First-principles data

Within HSE06, SSb2Sr4 [I4/mmm] is found to have an electron effective mass of 0.30 electron masses. NiPdPtSi3 [Pmm2] was studied in mBEEF, where its density of states within about 0.2 eV of the Fermi level equals 0.322 states/eV per atom. Within PET-OMat-S (machine-learned potential), IrNi3Si4Zr2 [P-4m2] (remark: without LO-TO splitting) is found to have a highest zone-center phonon of 468 cm⁻¹. Cl6PdSr [R-3] was studied in HSE06, where its volume equals 26 Å³ per atom. Within HSEsol, Ag2CoSnS4 [I-4] (-0.5% biaxial strain in the (001) plane) is found to have a computed band gap of 1.8 eV. Hg2Mg2Sr [I4/mmm] (+1.6% biaxial strain in the (100) plane) was studied in PBEsol, where its volume equals 26 Å³ per atom. Within HSE06, CoTi [Pm-3m] (-1.2% uniaxial strain along [111]) is found to have a density of states within about 0.2 eV of the Fermi level of 0.298 states/eV per atom, a spin polarisation near the Fermi level of 59.07 % and a largest spin moment on one atom of 1.591 μB. C12Cl8N4O2 [C2/m] was studied in HSE06+D3(BJ), where its volume equals 16 Å³ per atom. B4CCl6O [R3m] was studied in SevenNet-l3i5+D3(BJ) (machine-learned potential), where its volume equals 23 Å³ per atom. Measurements on it find a volume of 22.69 Å³/atom (292 K, diffraction). Within r²SCAN, BeHgZn2S3Se [Cm] is found to have a computed smallest direct gap of 1.554 eV. niobium monocarbide [Immm] (on the lattice of NbB) was studied in HISS, where its computed band gap equals 0.0 eV. Measurements on unstrained NbC (Fm-3m) find a band gap of 0 eV (a metal, no gap). Within v2-sregTM, ZrSnSe2Te2 [P2/m] is found to have a density of states within about 0.2 eV of the Fermi level of 0.325 states/eV per atom. Within PBEsol, CLu5Se4 [I4/m] is found to have a density of states within about 0.2 eV of the Fermi level of 0.408 states/eV per atom, a shear modulus (Hill average) of 51.98 GPa, a Young's modulus (Hill average) of 131.2 GPa, a Poisson's ratio (Hill average) of 0.262, a longitudinal speed of sound in a polycrystal of 4.036 km/s and a transverse speed of sound in a polycrystal of 2.291 km/s. Ni5CuSi4 [P4/mmm] was studied in PBEsol, where its density of states within about 0.2 eV of the Fermi level equals 0.362 states/eV per atom. GaInSe2 [P4/mmm] was studied in PBEsol, where its lowest optical phonon at the zone centre (negative if imaginary) equals 50.52 cm⁻¹. Within PBEsol, GaRhZr [Pnma] is found to have a bulk modulus of 159 GPa. Within HSE06, LaCoNb2O7Br [P4/mmm] (+1.5% biaxial strain in the (001) plane) is found to have a magnetic moment of 0.2 μB per atom. CsYbS2 [P63/mmc] was studied in MS2 (remark: 4f levels left out), where its computed band gap equals 2.5 eV. Al6CuNiRu2 [Amm2] was studied in SCAN+rVV10, where its computed band gap equals 0.0 eV. Within HSE06, Sr4MgS5 [I4/mmm] is found to have a formation energy of -2.1 eV per atom. Within AK13, C6H6In2F2O4 [P-1] (at 0.5 GPa) (remark: doubtful) is found to have a hole mass (harmonic mean over directions) of 4.599 m_e. AgAuNa2Se2 [P-6m2] was studied in PBEsol, where its volume equals 22 Å³ per atom. cadmium metagermanate [R-3c] was studied in TASK, where its onset of strong absorption (10 per μm) equals 4.585 eV, its reflectance at 589 nm equals 10.56 %, its refractive index at 589 nm equals 1.963, its extinction coefficient at 589 nm equals 0.000, its refractive index at 193 nm equals 2.178 and its extinction coefficient at 193 nm equals 0.413. CsS2Tm [P63/mmc] was studied in HSE12s, where its largest spin moment on one atom equals 1.971 μB.